Simulation summary

orthorhombic Y4Ga3Sn (space group Imm2) by r²SCAN => volume per atom 24.8 Å3/atom
TiMoAl6 (space group P4/mmm) by r²SCAN => density ρ 4.19 g/cm³, formation energy ΔE_cp relative to the most competing phases -1 meV/atom, cohesion energy 4.38 eV/atom, density of states at the Fermi level 0.22 per eV per atom
orthorhombic ordered Mg0.25Cd0.75S (space group Pmn21) by r2SCAN+rVV10 => shear modulus 17 GPa, Young's modulus (Y) 46 GPa
orthorhombic Zn3Ti2O7 (space group Cmc21) by Boltzmann equation in r2SCAN => ratio of coherence conductivity κ_c to total lattice thermal conductivity κ_L at 300 K (BTE with the r2SCAN functional) 33.00 %, anisotropy factor κ_lat(max)/κ_lat(min) at T = 300 K from the BTE with the r2SCAN meta-GGA 1.12, lattice thermal conductivity along the least conductive direction at 300 K (BTE, r2SCAN) 2.70 W/m·K, average frequency-normalised phonon linewidth at 300 K (Boltzmann transport, r2SCAN) 4.80 %, average lattice thermal conductivity at 300 K (r2SCAN) 2.9 W/m·K
trigonal CaGe4O9 (space group P321) by r²SCAN => volume per atom 12.2 Å3/atom
Sc5Ru3 (space group P63/mcm) by GGA-PBEsol => shear modulus 41 GPa, Young's modulus (Y) 110 GPa
HgCdSeS (space group R3m) by r²SCAN => mean sound velocity (Debye average) 1.71 km s⁻¹, highest acoustic velocity v_max over all propagation directions 3.65 km s⁻¹, lowest elastic wave velocity along any direction 1.13 km s⁻¹, characteristic acoustic impedance of the polycrystalline material 21.9 MRayl, minimum lattice thermal conductivity at 300 K (Cahill model) 0.38 W/m·K
rhombohedral Ni5O8 (space group R-3m), temperature: 300 by Boltzmann equation in r2SCAN+U => average phonon linewidth-to-frequency ratio at 300 K from the Boltzmann transport equation with r2SCAN+U 0.66 %, wave-like tunneling fraction of the lattice thermal conductivity at 300 K from the Boltzmann transport equation with r2SCAN+U 1.08 %
4H-silicon carbide by HSE => volume per atom 10.3 Å3/atom; vs experimental value: SiC (51-layer polytype, R3m): volume 10.34 Å³/atom (diffraction)
vanadium dioxide(M1) (space group P21/c) by r²SCAN => site magnetic moment (max.) 0.86 μ_B, magnetization 0.40 T, energy by which FM order is favored over the best competing order 55 meV per magnetic atom
HT-clinoenstatite magnesium metasilicate by Boltzmann equation in r2SCAN => ratio of coherence conductivity κ_c to total lattice thermal conductivity κ_L at 300 K (BTE with the r2SCAN functional) 7.44 %, anisotropy factor κ_lat(max)/κ_lat(min) at T = 300 K from the BTE with the r2SCAN meta-GGA 1.93, lattice thermal conductivity along the least conductive direction at 300 K (BTE, r2SCAN) 6.26 W/m·K, average frequency-normalised phonon linewidth at 300 K (Boltzmann transport, r2SCAN) 1.50 %, average lattice thermal conductivity at 300 K (r2SCAN) 8.42 W/m·K; vs experimental value: MgSiO3 (enstatite, Pbca): thermal conductivity 4.47 W/(m K) (293 K)
C40 titanium disilicide, (21-31)-oriented surface by r²SCAN => surface energy σ 1.86 J/m²